Calculated properties

Within GW (G₀W₀@PBE), cubic SrTiO₃ (Pm3̄m, No. 221) is found to have a calculated bandgap of 3.3 eV. In experiments on SrTiO3 (Pm-3m), the band gap is 3.2 eV (cubic perovskite).
Within HSE06 hybrid DFT, ordered AlSb₀.₇₅As₀.₂₅ (Amm2, No. 38) (+1.6% (001) biaxial strain, out-of-plane dimension fixed) is found to have a calculated bandgap of 0.9 eV.
Al₂NP (R3m, No. 160) (under uniaxial strain of -3% in the [11̄00] direction, other dimensions fixed) was studied in DFT (PBEsol), where its calculated bandgap equals 0.0 eV.
GaVO₄ (Cmmm, No. 65) was studied in LDA (VWN), where its calculated bandgap equals 0.4 eV.
C15 HfZn₂ (Fd3̄m, No. 227) was studied in LDA+SOC, where its calculated bandgap equals 0.0 eV. In the lab, HfZn2 (Fd-3m) shows a band gap of 0 eV (cubic Laves, MgCu2 type, a metal, no gap).
LaAlH6 (R-3m) was studied in DFT (PBE), where its calculated bandgap equals 2.4 eV.
Ta₃VSe₁₀ (Amm2, No. 38) (pressure: 1 GPa) was studied in SCAN, where its calculated bandgap equals 0.3 eV.
Pt₂Si (Fm3̄m, No. 225) was studied in DFT (PBE), where its calculated bandgap equals 0.0 eV.
Ga₂AlN₃ (Cm, No. 8) ((100) in-plane biaxial strain of +4.5%) was studied in HSE06@PBE, where its calculated bandgap equals 3.1 eV. When Ga2AlN3 (alloy, P63mc) is measured, the band gap is 4.09 eV (film, photoluminescence peak).
ordered Mg₀.₇₅Cd₀.₂₅O (Pm3̄m, No. 221) ((001) in-plane biaxial strain of +2%) was studied in HSE06@PBE, where its calculated bandgap equals 2.4 eV.
Within r2SCAN meta-GGA, a free-standing 2D crystal of Bi₃SbTe₆ (+2.4% in-plane biaxial strain) is found to have a calculated bandgap of 0.9 eV.
Ba₂LaTaO₆ (R3̄, No. 148) was studied in HSE06 hybrid DFT, where its calculated bandgap equals 5.2 eV.
Within HSE06@PBE, ordered AlTe₀.₅Se₀.₂₅S₀.₂₅ (P3m1, No. 156) is found to have a calculated bandgap of 1.5 eV.
Within PBE0@PBE, ordered LiTa₀.₅Nb₀.₅O₃ (R3̄, No. 148) is found to have a calculated bandgap of 5.4 eV.
WMoS4 (P-3m1) was studied in GW (G₀W₀@PBE), where its calculated bandgap equals 1.3 eV. Experiment gives WMoS4 (alloy, P63/mmc) a band gap of 1.4 eV (photoluminescence at ambient conditions).
Within DFT (PBE), a free-standing 2D crystal of GeSe (+0.5% in-plane biaxial strain) is found to have a calculated bandgap of 2.3 eV.